DFT results

half-Heusler TiNiSn (F-43m) by r2SCAN+D4 -> G_iso 77.9 GPa, polycrystalline Young's modulus E 197 GPa, isotropic Poisson's ratio 0.265, elastic stiffness c11 252 GPa, elastic stiffness c12 84.0 GPa, elastic stiffness c13 84.0 GPa [measured: shear modulus 67.5 GPa (half-Heusler, isotropic polycrystal, printed as c44, RUS), Young's modulus 171.6 GPa (half-Heusler, polycrystal, RUS), Poisson's ratio 0.271 (half-Heusler, polycrystal, RUS)]
zinc-blende mercury(II) selenide by GGA-PBE -> G_iso 13.9 GPa, polycrystalline Young's modulus E 37.6 GPa, isotropic Poisson's ratio 0.353, elastic stiffness c11 52.3 GPa, elastic stiffness c12 37.6 GPa, elastic stiffness c13 37.6 GPa [measured: shear modulus 14.8 GPa (isotropic average of measured elastic constants), Poisson's ratio 0.361 (isotropic average of measured elastic constants), C11 69 GPa (0 K, 10 MHz ultrasonic pulse-echo), C12 51.9 GPa]
trinickel silicide (Pm3̄m) by r2SCAN+rVV10 -> G_iso 121 GPa, polycrystalline Young's modulus E 312 GPa, isotropic Poisson's ratio 0.290, elastic stiffness c11 358 GPa, elastic stiffness c12 192 GPa, elastic stiffness c13 192 GPa [measured: Young's modulus 139.3 GPa]
orthorhombic osmium diboride by revTPSS -> G_iso 180 GPa, polycrystalline Young's modulus E 459 GPa, isotropic Poisson's ratio 0.272, elastic stiffness c11 579 GPa, elastic stiffness c12 195 GPa, elastic stiffness c13 133 GPa [measured: Young's modulus 410 GPa]
calcite calcium carbonate (R3̄c) by r2SCAN+D3 -> G_iso 33.7 GPa, polycrystalline Young's modulus E 89.3 GPa, isotropic Poisson's ratio 0.326, elastic stiffness c11 164 GPa, elastic stiffness c12 68.6 GPa, elastic stiffness c13 63.2 GPa [measured: shear modulus 32 GPa (calcite), Young's modulus 85 GPa (calcite), Poisson's ratio 0.31 (calcite, isotropic average), C11 148.06 GPa (calcite, single crystal, 300 K), C12 57.9 GPa (calcite), C13 51.1 GPa (calcite)]
diiron arsenide (P4/nmm) by DFT-LDA -> G_iso 54.9 GPa, polycrystalline Young's modulus E 151 GPa, isotropic Poisson's ratio 0.372, elastic stiffness c11 268 GPa, elastic stiffness c12 130 GPa, elastic stiffness c13 155 GPa
TiP-type molybdenum monocarbide by revPBE+D3 -> G_iso 147 GPa, polycrystalline Young's modulus E 387 GPa, isotropic Poisson's ratio 0.319, elastic stiffness c11 530 GPa, elastic stiffness c12 175 GPa, elastic stiffness c13 337 GPa [measured: MoC (hexagonal): Poisson's ratio 0.204]
PdErSb (F4̄3m) by revPBE -> G_iso 42.5 GPa, polycrystalline Young's modulus E 109 GPa, isotropic Poisson's ratio 0.287, elastic stiffness c11 134 GPa, elastic stiffness c12 60.9 GPa, elastic stiffness c13 60.9 GPa [measured: Young's modulus 123 GPa (half-Heusler, polycrystal, PEM)]
muriate of potash by SCAN -> G_iso 11.5 GPa, polycrystalline Young's modulus E 29.2 GPa, isotropic Poisson's ratio 0.273, elastic stiffness c11 51.6 GPa, elastic stiffness c12 6.4 GPa, elastic stiffness c13 6.4 GPa [measured: shear modulus 10 GPa, Young's modulus 24 GPa (298 K, forged single crystal), Poisson's ratio 0.29 (rocksalt), C11 40.5 GPa (298 K, isothermal), C12 7.11 GPa (cubic, single crystal, 298 K)]
skutterudite Os₄CeP₁₂ by rev-vdW-DF2 -> G_iso 121 GPa, polycrystalline Young's modulus E 296 GPa, isotropic Poisson's ratio 0.223, elastic stiffness c11 347 GPa, elastic stiffness c12 93.8 GPa, elastic stiffness c13 93.8 GPa
rock-salt silver monobromide (Fm3̄m) by DFT-LDA -> G_iso 12.4 GPa, polycrystalline Young's modulus E 34.8 GPa, isotropic Poisson's ratio 0.408, elastic stiffness c11 96.3 GPa, elastic stiffness c12 46.7 GPa, elastic stiffness c13 46.7 GPa [measured: shear modulus 8.78 GPa (rock salt, single crystal, 300 K, Hill average of measured single-crystal constants, ultrasonic pulse), Young's modulus 25.3 GPa, Poisson's ratio 0.399 (rock salt, single crystal, 300 K, Hill average of measured single-crystal constants, ultrasonic pulse), C11 56.3 GPa (bromyrite, single crystal, 299 K), C12 32.7 GPa (300 K)]
RTP (Pna2₁) by vdW-DF-cx -> G_iso 52.5 GPa, polycrystalline Young's modulus E 131 GPa, isotropic Poisson's ratio 0.244, elastic stiffness c11 159 GPa, elastic stiffness c12 40.8 GPa, elastic stiffness c13 46.6 GPa
rock-salt CrN (Fm-3m) by r2SCAN0 -> G_iso 226 GPa, polycrystalline Young's modulus E 538 GPa, isotropic Poisson's ratio 0.189, elastic stiffness c11 661 GPa, elastic stiffness c12 102 GPa, elastic stiffness c13 102 GPa [measured: Young's modulus 400 GPa (B1-NaCl); CrN (Fm-3m): Poisson's ratio 0.22 (film), C11 540 GPa (film, X-ray diffraction strain analysis of a polycrystalline coating)]
BaTiSi3O9 (P-6c2) by vdW-DF3-opt2 -> G_iso 57.3 GPa, polycrystalline Young's modulus E 147 GPa, isotropic Poisson's ratio 0.288, elastic stiffness c11 186 GPa, elastic stiffness c12 67.0 GPa, elastic stiffness c13 82.0 GPa
rock-salt europium monoselenide by HSE -> G_iso 30.6 GPa, polycrystalline Young's modulus E 74.4 GPa, isotropic Poisson's ratio 0.215, elastic stiffness c11 105 GPa, elastic stiffness c12 12.7 GPa, elastic stiffness c13 12.7 GPa [measured: C11 116 GPa (cubic, 77 K), C12 12 GPa (cubic, 77 K)]
BeTe (F-43m) by vdW-DF-cx -> G_iso 39.4 GPa, polycrystalline Young's modulus E 96.5 GPa, isotropic Poisson's ratio 0.225, elastic stiffness c11 96.5 GPa, elastic stiffness c12 39.5 GPa, elastic stiffness c13 39.5 GPa [measured: BeTe (F-43m): C11 89 GPa (film, Raman frequencies of folded acoustic phonons)]
ferroelectric sodium nitrite by HSEsol -> G_iso 13.0 GPa, polycrystalline Young's modulus E 33.8 GPa, isotropic Poisson's ratio 0.301, elastic stiffness c11 34.3 GPa, elastic stiffness c12 21.1 GPa, elastic stiffness c13 11.6 GPa
cubic dimagnesium germanide by OFR2 -> G_iso 49.5 GPa, polycrystalline Young's modulus E 114 GPa, isotropic Poisson's ratio 0.157, elastic stiffness c11 123 GPa, elastic stiffness c12 22.0 GPa, elastic stiffness c13 22.0 GPa [measured: shear modulus 46.9 GPa (single crystal, isotropic average of measured single-crystal elastic constants), C11 117.9 GPa, C12 23 GPa (single crystal, 298 K, adiabatic)]
orthorhombic lanthanum gallium oxide (Pnma) by GGA-PBEsol -> G_iso 82.0 GPa, polycrystalline Young's modulus E 212 GPa, isotropic Poisson's ratio 0.294, elastic stiffness c11 256 GPa, elastic stiffness c12 106 GPa, elastic stiffness c13 116 GPa
elemental lead (Fm3̄m) by vdW-DF3-opt2 -> G_iso 12.0 GPa, polycrystalline Young's modulus E 33.1 GPa, isotropic Poisson's ratio 0.374, elastic stiffness c11 51.9 GPa, elastic stiffness c12 39.8 GPa, elastic stiffness c13 39.8 GPa [measured: shear modulus 5.59 GPa (cast), Young's modulus 16 GPa (fcc, 298 K), Poisson's ratio 0.43 (298 K), C11 49.5 GPa (fcc, single crystal, 298 K), C12 42.31 GPa (fcc, single crystal, 296 K)]
iridium by BLYP -> G_iso 179 GPa, polycrystalline Young's modulus E 447 GPa, isotropic Poisson's ratio 0.247, elastic stiffness c11 493 GPa, elastic stiffness c12 196 GPa, elastic stiffness c13 196 GPa [measured: shear modulus 209.7 GPa, Young's modulus 524 GPa (bulk value), Poisson's ratio 0.26 (fcc, 293 K), C11 580 GPa (single crystal, 300 K), C12 242 GPa (single crystal, 300 K)]
yttrium dialuminide (Fd3̄m) by RPBE -> G_iso 58.7 GPa, polycrystalline Young's modulus E 140 GPa, isotropic Poisson's ratio 0.194, elastic stiffness c11 165 GPa, elastic stiffness c12 32.0 GPa, elastic stiffness c13 32.0 GPa [measured: C11 171 GPa]
CuSe3Br (Pmna) by RPBE (remark: it relaxed far from the starting structure) -> G_iso 6.09 GPa, polycrystalline Young's modulus E 15.7 GPa, isotropic Poisson's ratio 0.286, elastic stiffness c11 54.3 GPa, elastic stiffness c12 6.6 GPa, elastic stiffness c13 10.7 GPa
AlB2-type CrB2 (P6/mmm) by revPBE+D3 -> G_iso 215 GPa, polycrystalline Young's modulus E 513 GPa, isotropic Poisson's ratio 0.195, elastic stiffness c11 657 GPa, elastic stiffness c12 148 GPa, elastic stiffness c13 119 GPa [measured: shear modulus 175 GPa (single crystal, 300 K, rectangular parallelepiped resonance), Young's modulus 540 GPa, Poisson's ratio 0.206 (single crystal, 300 K, rectangular parallelepiped resonance), C11 583.7 GPa (single crystal, 300 K, rectangular parallelepiped resonance), C12 117.3 GPa (single crystal, 300 K, rectangular parallelepiped resonance), C13 119.7 GPa (single crystal, 300 K, rectangular parallelepiped resonance)]
gamma-copper monoiodide by PBE+D3 -> G_iso 14.8 GPa, polycrystalline Young's modulus E 40.1 GPa, isotropic Poisson's ratio 0.357, elastic stiffness c11 57.8 GPa, elastic stiffness c12 41.2 GPa, elastic stiffness c13 41.2 GPa [measured: C11 45.1 GPa (sphalerite), C12 30.7 GPa (sphalerite)]
B2 nickel monoaluminide by HSEsol -> G_iso 88.4 GPa, polycrystalline Young's modulus E 228 GPa, isotropic Poisson's ratio 0.291, elastic stiffness c11 250 GPa, elastic stiffness c12 149 GPa, elastic stiffness c13 149 GPa [measured: shear modulus 71.5 GPa (B2, 298 K), Young's modulus 188 GPa (polycrystal, 298 K), Poisson's ratio 0.307, C11 212 GPa, C12 135.4 GPa (single crystal)]
ulexite (NaCaB₅O₆(OH)₆·5H₂O) by LAK -> G_iso 19.1 GPa, polycrystalline Young's modulus E 50.1 GPa, isotropic Poisson's ratio 0.311, elastic stiffness c11 84.7 GPa, elastic stiffness c12 23.1 GPa, elastic stiffness c13 25.0 GPa
calcite-type iron(II) carbonate by HSE -> G_iso 43.3 GPa, polycrystalline Young's modulus E 116 GPa, isotropic Poisson's ratio 0.336, elastic stiffness c11 215 GPa, elastic stiffness c12 116 GPa, elastic stiffness c13 74.7 GPa [measured: shear modulus 51 GPa (siderite, isotropic polycrystal average), Poisson's ratio 0.32 (siderite, isotropic polycrystal average), C11 229 GPa (by Brillouin spectroscopy), C12 112 GPa (by Brillouin spectroscopy), C13 75 GPa (by Brillouin spectroscopy); FeCO3 (siderite, R-3c): Young's modulus 125 GPa (film, 298 K, average, polycrystalline corrosion scale grown on carbon steel, Vickers micro-indentation)]
chalcopyrite CuInSe2 (I-42d) by HSE06+D3 -> G_iso 23.3 GPa, polycrystalline Young's modulus E 62.6 GPa, isotropic Poisson's ratio 0.342, elastic stiffness c11 83.2 GPa, elastic stiffness c12 56.5 GPa, elastic stiffness c13 57.4 GPa [measured: shear modulus 21.81 GPa (polycrystal, 295 K, from pulse-echo speeds of sound), Young's modulus 68.8 GPa (chalcopyrite, ultrasound), Poisson's ratio 0.35 (polycrystal, 295 K, from pulse-echo speeds of sound)]
Cr2GeC MAX phase (P63/mmc) by HSE06+D3 -> G_iso 105 GPa, polycrystalline Young's modulus E 250 GPa, isotropic Poisson's ratio 0.195, elastic stiffness c11 286 GPa, elastic stiffness c12 105 GPa, elastic stiffness c13 55.1 GPa [measured: shear modulus 80 GPa (ultrasound), Young's modulus 208 GPa (211 MAX phase), Poisson's ratio 0.29 (ultrasound)]
eulytine (bismuth orthosilicate) by r2SCAN0 -> G_iso 58.5 GPa, polycrystalline Young's modulus E 135 GPa, isotropic Poisson's ratio 0.153, elastic stiffness c11 146 GPa, elastic stiffness c12 24.2 GPa, elastic stiffness c13 24.2 GPa
cuprous hydride (P6₃mc) by r2SCANh -> G_iso 38.4 GPa, polycrystalline Young's modulus E 104 GPa, isotropic Poisson's ratio 0.349, elastic stiffness c11 165 GPa, elastic stiffness c12 90.2 GPa, elastic stiffness c13 88.6 GPa